Computed values

CoIrSi2 (space group Pmn2_1, #31), keeping the IrPtSi2 lattice
functional: DFT-r2SCAN
DOS within ~0.2 eV of E_F: 0.756 states/eV per atom

Pb3Ba (space group Pm-3m, #221), keeping the CaPb3 lattice
functional: DFT-PBEsol
remark: doubtful
DOS within ~0.2 eV of E_F: 0.236 states/eV per atom
average v_F: 5.302 10⁵ m/s

PtPdNi2Si4 (space group Pm), +2.4% biaxial strain in the (001) plane, other dimensions held
functional: DFT-PBE
DOS within ~0.2 eV of E_F: 0.279 states/eV per atom
strain-induced change in total energy: 16.87 meV/atom
average in-plane stress (tensile positive): 7.839 GPa

Ta3VP4 (space group Pmm2, #25), keeping the VMo3P4 lattice
functional: DFT-r2SCAN
DOS within ~0.2 eV of E_F: 0.176 states/eV per atom

PbSnBa2O6 (space group P4/mmm, #123), (100) plane strained biaxially by -2%
functional: DFT-PBE
remark: doubtful
DOS within ~0.2 eV of E_F: 0.026 states/eV per atom

WHfS4 (space group C2/m, #12), keeping the HfZrS4 lattice
functional: rev-vdW-DF2
DOS within ~0.2 eV of E_F: 0.735 states/eV per atom

PbSiSb2 (space group P3m1, #156)
functional: DFT-PBEsol
DOS within ~0.2 eV of E_F: 0.247 states/eV per atom
average v_F: 7.800 10⁵ m/s

body-centered cubic Pb
functional: WC
DOS within ~0.2 eV of E_F: 0.585 states/eV per atom
average v_F: 13.25 10⁵ m/s

CoRhRu2 (space group P2/m, #10)
functional: DFT-PBE
DOS within ~0.2 eV of E_F: 1.129 states/eV per atom
average v_F: 4.613 10⁵ m/s

β′-AgZn
functional: DFT-PBE
DOS within ~0.2 eV of E_F: 0.250 states/eV per atom
average v_F: 14.02 10⁵ m/s
VRH shear modulus G: 22.91 GPa
isotropic Young's modulus in the Voigt–Reuss–Hill (VRH) scheme: 63.49 GPa
C11: 99.09 GPa
C12: 89.19 GPa
measured: C11 = 101.9 GPa (ultrasonic pulse-echo data of Matsuo 1980)

AlCrTiC (space group P-3m1, #164), (0001) plane strained biaxially by -1%
functional: DFT-PBEsol
DOS within ~0.2 eV of E_F: 0.488 states/eV per atom

TlGaSeTe (space group P4mm), at 8 GPa
functional: SCAN
DOS within ~0.2 eV of E_F: 0.359 states/eV per atom
average v_F: 9.289 10⁵ m/s

SbB2N3 (space group Fmm2, #42)
functional: rev-vdW-DF2
remark: doubtful
DOS within ~0.2 eV of E_F: 0.058 states/eV per atom

In2AuSb2 (space group P-1, #2), +1.5% (001) biaxial strain, out-of-plane dimension fixed
functional: DFT-PBEsol
DOS within ~0.2 eV of E_F: 0.409 states/eV per atom
strain-induced change in total energy: 5.036 meV/atom
average in-plane stress (tensile positive): 2.037 GPa

WMn2Al (space group Fm-3m)
functional: DFT-PBE
DOS within ~0.2 eV of E_F: 0.743 states/eV per atom
average v_F: 2.315 10⁵ m/s
spin polarisation of the electronic states near the Fermi level: -77.86 %
largest local magnetic moment (spin contribution): 0.619 Bohr magnetons
ħω_p (directional average): 3.083 eV
ρ_0λ averaged over transport directions: 13.30 10⁻¹⁶ Ω m²

WCo3PtNi3 (space group P-4m2), -2% uniaxial strain along [110]
functional: DFT-PBEsol
DOS within ~0.2 eV of E_F: 1.073 states/eV per atom
spin polarisation of the electronic states near the Fermi level: -42.72 %
largest local magnetic moment (spin contribution): 0.899 Bohr magnetons
strain-induced change in total energy: 5.870 meV/atom
uniaxial stress σ (positive in tension): -8.145 GPa